{"compound": "monoclinic NdO4P", "method": "BLYP", "remark": "of the electrons alone, at long wavelengths", "index of refraction (n)": 1.85, "optical birefringence": 0.0833, "measured": "refractive index 1.793 (monazite, at 589 nm, least principal value, natural mineral)"}
{"compound": "monticellite (CaMgSiO4)", "space_group": "Pnma", "method": "LAK", "single-crystal elastic constant C33 [GPa]": 238, "single-crystal elastic constant C44 [GPa]": 64.2, "single-crystal elastic constant C66 [GPa]": 54.2}
{"compound": "t-Na3S4Sb", "method": "DFT (PBE)", "computed direct gap E_g^dir [eV]": 1.90}
{"compound": "Cs3As (cesium arsenide)", "space_group": "P63cm", "method": "r2SCAN meta-GGA", "volume [Å3/atom]": 48.3, "measured": "volume 46.77 Å³/atom (293 K, diffraction)"}
{"compound": "Laves phase CsBi2", "space_group": "Fd-3m", "method": "DFT (PBE)", "unit-cell parameter a [Å]": 9.854, "measured": "a = 9.746 Å (C15)"}
{"compound": "LiYF4 (lithium yttrium fluoride)", "space_group": "I41/a", "method": "r2SCAN0", "unit-cell parameter a [Å]": 5.135, "c [Å]": 10.682, "measured": "a = 5.197, c = 10.735 Å"}
{"compound": "nantokite (ClCu)", "method": "r2SCAN meta-GGA", "formation energy from the elements [eV per atom]": -0.54, "measured": "formation enthalpy -31.4 kcal/mol (298 K)"}
{"compound": "alpha-TeO2", "space_group": "P41212", "method": "BEEF-vdW", "unit-cell parameter a [Å]": 5.019, "c [Å]": 7.715, "measured": "a = 4.81, c = 7.613 Å (paratellurite, tetragonal)"}